Calculated properties

1. TiSe2 (titanium(IV) selenide) [I4_1/amd]: DFT (r2SCAN) mean atomic volume 23.0 Å³ per atom; vs measured: TiSe2 (P-3m1): volume 21.60 Å³/atom (diffraction)